In5GaSb6 (indium gallium antimonide) (Pm, No. 6), +1.2% uniaxial strain along [010] by HSE06 (remark: doubtful: the step to a band edge, which was taken from another method's bands, may not hold here) => calculated minimum direct band gap 0.270 eV
Y4AsO4Cl (P2/m, No. 10), +1% uniaxial strain along [010], other dimensions held by r2SCAN => calculated minimum direct band gap 1.632 eV
cubic perovskite NbKO3, on the lattice of RbNbO3 by HSE06 => calculated minimum direct band gap 3.173 eV
ordered Sn0.5Si0.5O2 (Cmmm, No. 65), +1% biaxial strain in the (010) plane by GW (G0W0 from LDA) => calculated minimum direct band gap 3.960 eV
ordered In0.75Al0.25P (P-43m, No. 215), -1.2% biaxial strain in the (001) plane by PBE0@PBE => calculated minimum direct band gap 2.583 eV; vs lab value: In0.75Al0.25P (alloy, P63mc): band gap = 2.05 eV (nanostructure, 300 K, cathodoluminescence)
MgSnSTe (R3m, No. 160), -0.5% biaxial strain in the (0001) plane by LDA (remark: doubtful: the gap is so narrow that the bands may be crossed or inverted) => calculated minimum direct band gap 0.674 eV
B1 RbBr, +1% biaxial strain in the (001) plane by GW (G0W0 from PBE) => calculated minimum direct band gap 6.715 eV; vs lab value: unstrained RbBr (NaCl structure, Fm-3m): band gap = 7.2 eV
HfSSe (C2/m) by HSE06 => calculated minimum direct band gap 1.123 eV
Pb2ZrSnO6 (lead zirconium tin oxide) (P4mm, No. 99) by HSE06 => calculated minimum direct band gap 3.687 eV
ordered W0.5Mo0.5S1.25Se0.75, 2D form by HSE06 => calculated minimum direct band gap 2.137 eV
ordered Sc0.75In0.25N (Cmmm, No. 65), +1% uniaxial strain along [001] by PBE => calculated minimum direct band gap 0.779 eV
CsAuLiCl3 (Ama2) by PBEsol+U => calculated minimum direct band gap 2.501 eV
BiAlO3 (bismuth aluminum oxide) (R3, No. 146) by HSEsol => calculated minimum direct band gap 3.775 eV
Ti2RuFeO6 (titanium ruthenium iron oxide) (R3, No. 146), at 1.5 GPa by AM05 => calculated minimum direct band gap 0.579 eV
cubic perovskite PbCsI3 by PBE => calculated minimum direct band gap 1.438 eV
SnCs2Br3I3 (R3m, No. 160), +1% biaxial strain in the (11-20) plane by HSE06@PBE => calculated minimum direct band gap 1.421 eV; vs lab value: unstrained SnCs2Br3I3 (cubic, Fm-3m): band gap = 1.43 eV
Y2PbSnO6 (R32) by HSE06 => calculated minimum direct band gap 2.271 eV
MgCaAsBr (Pmm2, No. 25), on the lattice of CaMgAsI by PBE => calculated minimum direct band gap 1.189 eV
ZnLa2O4 (I4/mmm) by r2SCAN => calculated minimum direct band gap 2.934 eV
Ba3GaPO7 (P63mc) by PBEsol => calculated minimum direct band gap 3.293 eV
15R-SiC by RPBE => calculated minimum direct band gap 3.244 eV; vs lab value: SiC (cubic, F-43m): smallest direct gap = 6.0 eV (300 K)
GaY3N4 (P3m1) by PBEsol => calculated minimum direct band gap 1.207 eV
AlIn2P2Sb (Imm2, No. 44) by GW (G0W0 from PBEsol) => calculated minimum direct band gap 0.873 eV
ordered Mg0.5Zn0.5O (Pmc21, No. 26) by revPBE+D3(BJ)+U => calculated minimum direct band gap 2.851 eV; vs lab value: Mg0.5Zn0.5O (alloy, P63mc): band gap = 4.5 eV (film)